Simulation summary

At the r2SCAN+rVV10 level, trigonal Zr₂SiSe₆ (space group P3̄m1) shows a V/N of 25 Å3/atom.
At the DFT-r2SCAN level, trigonal VTiS₂ (space group P3̄m1) shows a V/N of 16 Å3/atom.
At the r2SCAN+rVV10 level, monoclinic Sn₃SbAs (space group P2₁/m) shows a V/N of 27 Å3/atom.
At the DFT-r2SCAN level, triclinic V₂Zn₂O₇ (space group P1̄) shows a V/N of 12 Å3/atom. As measured, V2Zn2O7 (C2/m) has a volume of 12.71 Å³/atom (diffraction).
According to DFT-r2SCAN, tetragonal InNi₂Ti₂ (space group P4/mbm) has a V/N of 15 Å3/atom.
At the DFT-r2SCAN level, Nb3NiSi2 (space group P21/m) shows a V/N of 15 Å3/atom.
According to DFT-r2SCAN, TaAs3 (space group C2/m) has a V/N of 19 Å3/atom.
At the DFT-r2SCAN level, orthorhombic FeLaO₃ shows a V/N of 12 Å3/atom. As measured, it has a volume of 12.11 Å³/atom (diffraction).
According to r2SCAN+rVV10, monoclinic WCuF₈ (space group C2/c) has a V/N of 12 Å3/atom.
According to DFT-r2SCAN, hexagonal Ga₅Ti₃Ba (space group P6₃/mmc) has a V/N of 21 Å3/atom.
According to DFT-r2SCAN, orthorhombic Mo₃KSi₂O₉ (space group Ama2) has a V/N of 13 Å3/atom.
According to DFT-r2SCAN, hexagonal Ru₂FeRe₃B₆ (space group P6̄m2) has a V/N of 10 Å3/atom.
According to DFT-r2SCAN, hexagonal Nb₃AlO₆ (space group P6₃22) has a V/N of 11 Å3/atom.
According to DFT-r2SCAN, hexagonal V₅Nb₂ (space group P6/mmm) has a V/N of 15 Å3/atom.
At the r2SCAN+rVV10 level, monoclinic ZrInSbO₆ (space group P2₁) shows a V/N of 12 Å3/atom.
According to r2SCAN+U, orthorhombic V₃Al₂SiO₈ (space group Amm2) has a V/N of 10 Å3/atom.
At the DFT-r2SCAN level, hexagonal NiY₃BSe₇ (space group P6₃) shows a V/N of 22 Å3/atom.
At the r2SCAN+rVV10 level, NiIn4C2 (space group C2/m) shows a V/N of 19 Å3/atom.
At the r2SCAN+rVV10 level, monoclinic Sc₂MgS₄ (space group C2/m) (spin polarization neglected) shows a V/N of 20 Å3/atom. As measured, Sc2MgS4 (Fd-3m) has a volume of 21.43 Å³/atom (diffraction).
At the r2SCAN+rVV10 level, monoclinic Ir₂BiO₇ (space group P2/c) shows a V/N of 11 Å3/atom.
According to r2SCAN+U, cubic V₄Mn₃NdO₁₂ (space group Im3̄) has a V/N of 10 Å3/atom.
At the r2SCAN+rVV10 level, monoclinic SnAl₂ZnO₅ (space group P2₁) shows a V/N of 14 Å3/atom.
At the r2SCAN+rVV10 level, tetragonal AlGaNi₂S₅ (space group P4/nmm) shows a V/N of 19 Å3/atom.
At the DFT-r2SCAN level, orthorhombic AlAu₆Si (space group Pmc2₁) shows a V/N of 18 Å3/atom.